Calculations on rhombohedral In$_2$SbAlAs$_4$ in #160 with r²SCAN (remark: without LO-TO splitting) yield a maximum zone-center phonon frequency (no LO-TO splitting) of 340 cm-1. With GGA-PBEsol, we obtain for rhombohedral ZrHf$_2$N$_2$ in #166 (remark: without LO-TO splitting) a maximum zone-center phonon frequency (no LO-TO splitting) of 502 cm-1. With MACE-MPA-0 (machine-learned potential), we obtain for tetragonal Al$_3$Co$_4$Si in #123 (remark: without LO-TO splitting) a maximum zone-center phonon frequency (no LO-TO splitting) of 396 cm-1. With rVV10, we obtain for rhombohedral LaCa$_2$C$_2$ in #166 (at the lattice parameters of Ca$_2$LaN$_2$) (remark: without LO-TO splitting) a maximum zone-center phonon frequency (no LO-TO splitting) of 407 cm-1. With GGA-PBEsol, we obtain for cubic CdNaP in #216 (remark: doubtful; without LO-TO splitting) a maximum zone-center phonon frequency (no LO-TO splitting) of 257 cm-1. Calculations on trigonal BiSnIn$_2$Co in #156 with HSE (remark: without LO-TO splitting) yield a maximum zone-center phonon frequency (no LO-TO splitting) of 206 cm-1. With r²SCAN, we obtain for monoclinic Cu$_2$SiSe$_3$ in #9 (remark: without LO-TO splitting) a maximum zone-center phonon frequency (no LO-TO splitting) of 430 cm-1. Calculations on monoclinic NaICl$_2$ in #15 ((001) biaxial strain, ε$_∥$ = +2%, ε$_⊥$ = 0) with GGA-PBEsol (remark: without LO-TO splitting) yield a maximum zone-center phonon frequency (no LO-TO splitting) of 257 cm-1. With r²SCAN, we obtain for tetragonal Ga$_2$CuRu in #123 (remark: without LO-TO splitting) a maximum zone-center phonon frequency (no LO-TO splitting) of 246 cm-1. With GGA-PBEsol, we obtain for Ni2AlSi in Fm-3m (remark: without LO-TO splitting) a maximum zone-center phonon frequency (no LO-TO splitting) of 338 cm-1. With GGA-PBEsol, we obtain for monoclinic ZrHfO$_4$ in #11 (remark: without LO-TO splitting) a maximum zone-center phonon frequency (no LO-TO splitting) of 689 cm-1. With r²SCAN, we obtain for ZrGeO4 in I41/a (+1.5% biaxial strain in the (001) plane) (remark: without LO-TO splitting) a maximum zone-center phonon frequency (no LO-TO splitting) of 771 cm-1. When unstrained ZrGeO4 (I41/a) is measured, the highest zone-centre phonon is 802 cm⁻¹ (powder, Raman spectroscopy).